chromium aluminum carbide MAX phase (10-12) in P6_3/mmc, #194 (non-spin-polarized) was studied in PBEsol, where its work function equals 4.13 eV.

Sr3CuMnO6 in C2/c, #15 (temperature: 300, mass of: Cu, mass: 300.0) was studied in Boltzmann equation in r2SCAN+U, with Cu's mass set to 300 (remark: without scattering by spins), where its mean lattice thermal conductivity at 300 K by the Boltzmann equation in r2SCAN+U, with one element's mass changed equals 4.13 W/(m K), its lattice thermal conductivity in its best direction at 300 K by the Boltzmann equation in r2SCAN+U, with one element's mass changed equals 5.53 W/(m K), its lattice thermal conductivity in its worst direction at 300 K by the Boltzmann equation in r2SCAN+U, with one element's mass changed equals 3.04 W/(m K), its ratio of the best direction's lattice thermal conductivity to the worst's at 300 K by the Boltzmann equation in r2SCAN+U, with one element's mass changed equals 1.82, its mean lattice thermal conductivity with one isotope of each element at 300 K by the Boltzmann equation in r2SCAN+U, with one element's mass changed equals 4.19 W/(m K) and its lattice thermal conductivity along a at 300 K by the Boltzmann equation in r2SCAN+U, with one element's mass changed equals 4.62 W/(m K).

Within G0W0@r2SCAN (with r2SCAN's spin-orbit coupling added), ordered ZnTe0.25Se0.75 in P-43m, #215 is found to have a theoretical excess of the least direct gap over the band gap by G0W0 with spin-orbit coupling of 0.00 eV.

SrV4O10 in P-1, #2 was studied in r2SCAN, at 300 K with vibrations, where its volume at 300 K with vibrations by r2SCAN equals 12.88 Å³ per atom.

Pt3Se4 in R-3m, #166 was studied in r2SCAN+D4 (remark: without scattering by electrons; metallic, and in good metals electrons carry most of the heat; the lattice part leaves out scattering by electrons, so may be too high), where its lattice thermal conductivity along a at 300 K by the Boltzmann equation in r2SCAN equals 27.20 W/(m K), its lattice thermal conductivity along b at 300 K by the Boltzmann equation in r2SCAN equals 27.20 W/(m K), its lattice thermal conductivity along c at 300 K by the Boltzmann equation in r2SCAN equals 1.80 W/(m K), its mean lattice thermal conductivity with one isotope of each element at 300 K by the Boltzmann equation in r2SCAN equals 19.50 W/(m K) and its lattice thermal conductivity in r2SCAN with dispersion forces at 300 K in the best direction equals 27.2 W/(m K).

MgAl2SiN4 in Pmn2_1, #31 (temperature: 300) was studied in Boltzmann equation in PET-MAD, on a structure that the potential relaxed and DFT didn't, where its share of the lattice thermal conductivity that is tunnelling between modes at 300 K by the Boltzmann equation in a learned potential equals 0.00 %, its share of the heat-carrying phonons' scattering that is by four-phonon collisions at 300 K by the Boltzmann equation in a learned potential equals 2.0 %, its free path beyond which half of the heat is carried at 300 K by the Boltzmann equation in a learned potential equals 242.4 nm, its lattice thermal conductivity along a at 300 K by the Boltzmann equation in a learned potential equals 93.74 W/(m K), its lattice thermal conductivity along b at 300 K by the Boltzmann equation in a learned potential equals 93.41 W/(m K) and its lattice thermal conductivity along c at 300 K by the Boltzmann equation in a learned potential equals 98.44 W/(m K).

Within strained cells' stresses (r2SCAN), chalcopyrite magnesium silicon phosphide is found to have a longitudinal modulus, as AMSET was given it of 129 GPa.

ordered Zr0.25Ti0.75N in R-3m, #166 was studied in r²SCAN, where its density equals 5.96 g/cm³, its energy above competing phases equals 46 meV/atom, its cohesive energy equals 6.76 eV/atom and its states at Fermi level equals 0.40 per eV per atom.

Within Meep, on r2SCAN, HfZr2Zn in Cmcm is found to have a wire-grid extinction ratio at 365 nm of 25.6 dB and a wire-grid transmittance at 365 nm of 66 %.

Within r²SCAN, HfZrN in P3m1 is found to have a density of 9.85 g/cm³, an energy above competing phases of 21 meV/atom, a cohesive energy of 6.99 eV/atom and a states at Fermi level of 0.86 per eV per atom.

Ni5Al6 in P-3m1, #164 (spin-orbit: if heavy) was studied in anisotropic Eliashberg theory in r2SCAN, where its superconducting temperature by anisotropic Eliashberg theory in r2SCAN, with any correction for spin-orbit coupling equals 0.0 K.

La3CoZn in P2_1/m, #11 was studied in r²SCAN (remark: the magnetic order is undecided), where its net moment equals 0.14 μB/atom.

Ca4Sb2O9 in P-3c1, #165 was studied in r²SCAN, where its density equals 4.46 g/cm³, its energy above competing phases equals 17 meV/atom and its cohesive energy equals 5.17 eV/atom.

Within r²SCAN, SmPdCd in P-62m, #189 is found to have a density of 9.18 g/cm³, an energy above competing phases of -12 meV/atom and a states at Fermi level of 0.70 per eV per atom.

NaInTe2 in I4/mcm was studied in DD-r2SCANH with spin-orbit coupling, where its theoretical band gap equals 1.46 eV.

Within HSE06, perite (PbBiO2Cl) is found to have a theoretical least direct gap of 3.02 eV. In the lab, it shows an optical gap of 2.45 eV (at an unstated temperature, by diffuse reflectance, on a powder).

Sr2Ir2Ge in Immm, #71 (start: r²SCAN) was studied in G0W0@r2SCAN, where its lifetime of electrons at 2 eV by G0W0 equals 4.4 fs, its inelastic mean free path of electrons at 2 eV by G0W0 equals 1.95 nm, its lifetime of holes at 2 eV by G0W0 equals 4.8 fs, its inelastic mean free path of holes at 2 eV by G0W0 equals 1.0 nm and its inelastic mean free path of electrons at 5 eV by G0W0 equals 0.7 nm.

Within r²SCAN, SrTeO4 in Pbcn is found to have a lattice thermal conductivity in its best direction at 300 K by the Boltzmann equation in r2SCAN of 3.91 W/(m K) and a share of the lattice thermal conductivity in r2SCAN at 300 K that is left in grains of 50 nm of 63.7 %.

Zr3Al in Pm-3m, #221 was studied in r²SCAN, where its net moment equals 0.00 μB/atom.

The (10-10) surface of TaCo3Ga2 in P-3m1 was studied in PBEsol, where its surface energy equals 2.24 J/m2.

Within r²SCAN, Fe5Pd7 (112) in P4/mmm, #123 is found to have a surface energy of 1.83 J/m2.

Within linear response in r2SCAN, D022 HfGa3 in I4/mmm, #139 is found to have an electron-phonon coupling λ of 0.30.

Within r²SCAN, delafossite silver indium oxide (01-12) in R-3m, #166 is found to have an ionization energy of 5.49 eV.

Within r²SCAN, Heusler Ru2MnGa in Fm-3m is found to have a largest atomic moment of 3.02 μB, a magnetisation of 0.00 T, a size of the spin polarisation at Fermi level of 0.00 % and a lead of parallel spins over the best other order of -47 meV per magnetic atom.